We ran DFT-PBEsol on Ac2 Te6 Tl3 Y1 (#12) (biaxial ε<sub>∥</sub> = -1%, (010) plane) and found that its volume is 36.1 Å³ per atom. We ran DFT (LDA) on CaHgO2 (R-3m) and found that its formation energy is -2.05 eV per atom. When bismuth sulfide (Bi<sub>2</sub>S<sub>3</sub>) (#167) (uniaxial [0001] strain of +1.6%, laterally clamped) is calculated with DFT-r2SCAN, the energy relative to the unstrained cell is 1.451 meV/atom and the uniaxial stress, positive in tension is 1.032 GPa. When Ag3 Si1 (#65) is calculated with BEEF-vdW, the bulk modulus is 80 GPa. When Rh1 Te1 Y1 (#216) (biaxial ε<sub>∥</sub> = -1.6%, (111) plane) is calculated with TM, the energy relative to the unstrained cell is 6.738 meV/atom and the mean in-plane stress, positive in tension is -3.000 GPa. We ran DFT (LDA) on Ge3 O8 Sn1 (#65) and found that its theoretical band gap is 1.42 eV. We ran DFT-HSE06 on Fr2AsCl5 (I4mm) and found that its theoretical band gap is 4.19 eV. When Al1 Mg1 Rh1 (#189) is calculated with DFT-PBEsol, the bulk modulus is 114 GPa. When Mn1 O8 Sn2 Ti1 (#71) is calculated with DFT-PBEsol, the transverse speed of sound in a polycrystal is 4.053 km/s and the elastic Debye temperature is 606.8 K. When TaW4 (R-3m) (+2% biaxial strain in the (11-20) plane) is calculated with DFT-r2SCAN, the lowest optical phonon at the zone centre (negative if imaginary) is 156.5 cm⁻¹. We ran DFT-HSE06 on Ruddlesden–Popper Sr<sub>3</sub>Ti<sub>2</sub>O<sub>7</sub> (biaxial ε<sub>∥</sub> = +0.8%, (001) plane) and found that its theoretical smallest direct gap is 3.699 eV. When Ru3Al2Sn (P-3m1) (on the lattice of Fe3Al2Sn) is calculated with DFT (LDA), the density of states within about 0.2 eV of the Fermi level is 0.522 states/eV per atom. We ran MACE-MPA-0+D3(BJ) (machine-learned potential) on S1 Se5 Sn3 (#146) and found that its shear modulus (Hill average) is 17.65 GPa, its Young's modulus (Hill average) is 43.85 GPa, its elastic constant C11 is 97.57 GPa, its elastic constant C12 is 32.55 GPa, its elastic constant C13 is 8.88 GPa and its elastic constant C33 is 24.51 GPa. We ran DFT-PBEsol on CsAuMgTe2 (Cmme) and found that its formation energy is -0.73 eV per atom. When Ag2 Al2 S1 Se2 Te1 (#1) is calculated with DFT (LDA) (remark: doubtful: it includes the strain energy of another functional's geometry), the formation energy is -0.53 eV per atom. We ran AM05 on Al4 Ca1 O8 Sr1 (#6) and found that its energy of mixing from CaAl2O4 and SrAl2O4 in the P21/m structure is 7.362 meV/atom. As measured, unstrained TiB2 (P6/mmm) has a band gap of 0 eV (a metal, no gap). When AlB2-type titanium diboride (#191) (biaxial ε<sub>∥</sub> = -1.2%, (10-10) plane) is calculated with r²SCAN-L, the theoretical band gap is 0.00 eV. We ran r²SCAN-L on Ge2 Nb2 Ta1 Zr1 (#99) and found that its formation energy is -0.47 eV per atom. When cubic perovskite CsYbCl<sub>3</sub> is calculated with DFT-PBEsol (remark: without LO-TO splitting), the highest zone-center phonon is 242 cm⁻¹. When Cd2ZnS3 (P3m1) is calculated with vdW-DF3-opt2, the theoretical smallest direct gap is 1.017 eV. We ran DFT-PBEsol on Pb4 S1 Sr2 Te5 (#12) (keeping the Sr<sub>2</sub>Sn<sub>4</sub>Te<sub>5</sub>S lattice) and found that its lowest optical phonon at the zone centre (negative if imaginary) is 35.68 cm⁻¹. In the lab, Ba2ZrO4 (I4/mmm) shows a volume of 17.16 Å³/atom (diffraction). When Ruddlesden-Popper Ba2ZrO4 (I4/mmm) is calculated with r²SCAN+D3(BJ)-ATM, the volume is 16.8 Å³ per atom. We ran DFT-r2SCAN on SiGe3 (R3m) (+3% biaxial strain in the (0001) plane, other dimensions held) (remark: without LO-TO splitting) and found that its highest zone-center phonon is 392 cm⁻¹. When Fe2 Ru1 Zn3 (#123) (keeping the Fe<sub>2</sub>RuAl<sub>3</sub> lattice) is calculated with SevenNet-l3i5 (machine-learned potential) (remark: without LO-TO splitting), the highest zone-center phonon is 282 cm⁻¹. We ran DFT-r2SCAN on Ti2TaC3 (Immm) and found that its formation energy is -1.01 eV per atom. When Br3 I1 (#2) (3 GPa) is calculated with DFT (LDA), the theoretical band gap is 0.53 eV. When Au1 Mg1 Ta2 (#123) (keeping the Ta<sub>2</sub>AuAl lattice) is calculated with DFT-r2SCAN (remark: doubtful), the resistivity from phonons at 300 K (in the basal plane) is 15.38 μΩ cm, the resistivity from phonons at 300 K (along c) is 34.51 μΩ cm, the electron-phonon coupling constant λ is 0.516 and the electrons' mean free path at 300 K is 6.534 nm. We ran PET-OMat-S+D3(BJ) (machine-learned potential) on InAl7As5Sb3 (R3m) and found that its bulk modulus is 61 GPa. When Cu4 Ga1 Sc1 (#216) is calculated with DFT-HSE06, the formation energy is -0.29 eV per atom. We ran PET-OMat-S (machine-learned potential) on Si4 W3 (#139) (remark: without LO-TO splitting) and found that its highest zone-center phonon is 413 cm⁻¹. When Al1 C4 Ru1 Ti6 (#187) is calculated with SCAN+rVV10 (remark: doubtful: it includes the strain energy of another functional's geometry), the formation energy is -0.88 eV per atom. We ran DFT-PBEsol on Cd1 Cu1 La2 (#38) (remark: without LO-TO splitting) and found that its highest zone-center phonon is 152 cm⁻¹.